- Nb4GaGe (P4/mcc): PET-OMAD-S (machine-learned potential) volume per atom 16.7 Å^3/atom
- orthorhombic zinc silicon arsenide (Ama2): r²SCAN volume per atom 21.6 Å^3/atom
- tetragonal Co4CaSrN4 (I422): HSE06 volume per atom 14.2 Å^3/atom
- orthorhombic AgTmSe2 (P212121): PBEsol volume per atom 23.4 Å^3/atom
- Y4Cd4Al3Ga (Imm2): PBEsol volume per atom 22.0 Å^3/atom
- AuCu6Ga (Amm2): PBEsol volume per atom 12.5 Å^3/atom
- cubic SnSrF6 (Fm-3m): PBEsol+D3(BJ) volume per atom 21.0 Å^3/atom
- spinel tin nitride: PET-MAD-S 1.6 (machine-learned potential) volume per atom 13.2 Å^3/atom
- orthorhombic Pt3PdTi4 (Fmm2): PBEsol volume per atom 15.1 Å^3/atom
- CsAuSe3 (C2/c): r²SCAN volume per atom 33.0 Å^3/atom; vs experiment: volume = 31.67 Å³/atom (diffraction)
- Mg7ScRh2Ag6 (I4mm): LDA volume per atom 16.4 Å^3/atom
- BaSrSi (F-43m): HSE06 volume per atom 40.1 Å^3/atom